DFT results

| Formula | Space group | System | Functional | Remark | Calculated E_gap [eV] | experimental value |
|---|---|---|---|---|---|---|
| AlN | - | (10-10) slab, 13.5 Å film | HSE06@PBE | - | 3.98 | bulk AlN (P63mc): band gap 6.0 eV (direct) |
| orthorhombic Ga2AlPAs2 | Imm2 | (010) slab, 12.0 Å film | HSE06@PBE | - | 1.64 | - |
| tetragonal Sr2InTaO6 | P4/mmm | - | HSE06@PBE | - | 2.55 | Sr2InTaO6 (P21/c): band gap 3.84 eV (powder, diffuse reflectance) |
| 3R-MoSe2 | - | sheet, 2 layers | r2SCAN+rVV10 | - | 1.31 | MoSe2 (R3m): optical gap 1.54 eV (nanostructure, 1 layer, photoluminescence) |
| rock-salt CaSe | - | (001) slab, 8.8 Å film | r2SCAN | - | 2.66 | bulk CaSe (Fm-3m): band gap 3.85 eV |
| orthorhombic Au2O3 | Fdd2 | (010) slab, 6.4 Å film | PBEsol | doubtful: the gap is so narrow that the bands may be crossed or inverted | 0.13 | - |
| orthorhombic SrCaFe4As4 | Cmmm | - | BLYP | - | 0.00 | - |
| tetragonal HfNi2Si2 | I4/mmm | (100) slab, 9.3 Å film | r2SCAN | - | 0.00 | - |
| hexagonal-diamond Ge | P63/mmc | (11-20) surface, 8.0 Å film, hydrogen-capped | LDA | - | 1.44 | - |
| monoclinic AlNO4 | P2_1 | - | PW91 | - | 5.53 | - |
| ilmenite-type LiNbO3 | R-3 | - | GW (G0W0 from PBE) | - | 5.74 | LiNbO3 (R3c): optical gap 3.8 eV (single crystal, onset of fundamental absorption, approximate) |
| orthorhombic YAl3N4 | Cmmm | - | TPSS | - | 1.74 | - |
| 2H-GaP | - | (11-20) slab, 7.7 Å film | HSE06@PBE | - | 2.43 | GaP (wurtzite, P63mc): band gap 2.13 eV (nanostructure, 4 K) |
| Ge4H | - | sheet, with Br for the outermost H | BLYP | - | 0.00 | - |
| marcasite-type RuSb2 | - | (010) slab, 10.0 Å film | LAK | - | 0.00 | bulk RuSb2 (Pnnm): band gap 0.3 eV (powder, 300 K, thermal activation of conductivity) |
| ω-Zr | - | - | PBE | - | 0.00 | band gap 0 eV (ω, a metal, no gap) |